{"compound": "Nb2O5", "space_group": "C2/m, no. 12", "system": "under uniaxial strain of +2% in the [001] direction", "measured": "unstrained Nb2O5 (C2/m): volume = 14.64 Å³/atom (diffraction)", "method": "MS-B86bl", "remark": "doubtful: it relaxed to a cell whose proportions differ from the given one's by over 8%", "volume [Å³/atom]": 18.5}
{"compound": "TiMoSSe3", "space_group": "P3m1, no. 156", "system": "under biaxial strain of +0.8% in the (0001) plane", "method": "HISS", "remark": "doubtful", "computed smallest direct gap [eV]": 1.342}
{"compound": "LaMoNAs", "space_group": "P4/nmm", "method": "r2SCAN", "density of states within about 0.2 eV of the Fermi level [states/eV per atom]": 0.585}
{"compound": "CsKAgF5", "space_group": "Pmmm, no. 47", "method": "HSE06", "remark": "doubtful: it relaxed to a cell whose proportions differ from the given one's by over 8%", "highest zone-centre vibration of the computed cell [cm⁻¹]": 568.8, "energy of mixing from Cs2AgF5 and K2AgF5 in the P4/mmm structure [meV/atom]": -0.002}